[PBE] Al8P2Bi3Sb3 (P3m1): E_f = -0.11 eV/atom
[PBEsol0] 1T-SnSe2 (P-3m1): computed E_g (direct) = 1.961 eV; vs observed: smallest direct gap 1.97 eV (CdI2 type, single crystal, 77 K, allowed direct transitions, optical absorption edge)
[PBE] caesium tetrachloropalladate(II) (Cs2PdCl4) (#123), on the lattice of Tl2PdCl4: mean NN distance = 2.620 Å, average distance from the Cs site to its 8 nearest neighbors = 3.356 Å
[PET-OMat-S (machine-learned potential)] ZnAg2O2 (#14), -2% biaxial strain in the (100) plane: strain energy = 3.977 meV atom⁻¹, average in-plane stress (tensile positive) = -1.331 GPa
[PET-MAD-S 1.6 (machine-learned potential)] GaIn2SbAs2 (#156): E_f = -0.31 eV/atom
[PET-OMat-S (machine-learned potential)] MoTa2N3 (#174): V/N = 11.3 Å^3/atom
[PBE] titanium (Ti) (#225): V/N = 17.3 Å^3/atom; vs observed: Ti (P63/mmc): volume 17.66 Å³/atom (diffraction)
[SevenNet-0 (machine-learned potential)] SiZr3O8 (#166): V/N = 10.6 Å^3/atom